Calculated properties

CeNi₂Al₃ (P6/mmm) by r2SCAN0 -> total magnetic moment per atom 0.16 μB/atom
CdGeP₂ chalcopyrite by rev-vdW-DF2 -> a-axis lattice constant 5.771 Å, c-axis lattice parameter 10.902 Å; vs experimental value: a = 5.741, c = 10.775 Å (chalcopyrite, 298 K)
cubic CaZrO₃ (Pm3̄m) by BEEF-vdW -> heat of formation -3.17 eV atom⁻¹; vs experimental value: CaZrO3 (Pnma): formation enthalpy = -1766.9 kJ/mol (298 K)
BaSm2Ti4O12 (Pm) by HSE06+D3 -> heat of formation -3.43 eV atom⁻¹
Ba₂YInTe₅ (Cmc2₁) by LAK -> theoretical E_gap 1.25 eV; vs experimental value: band gap = 1.36 eV (powder, diffuse reflectance)
spinel CdFe₂O₄ (Fd3̄m) by r2SCAN+D3 -> spin moment per Fe atom 3.90 Bohr magnetons
Pd by DFT-HSE06 -> spin moment per Pd atom 0.52 Bohr magnetons
ThMn12-type TiBe₁₂ by optB88-vdW -> C33 297 GPa, C44 123 GPa, C66 115 GPa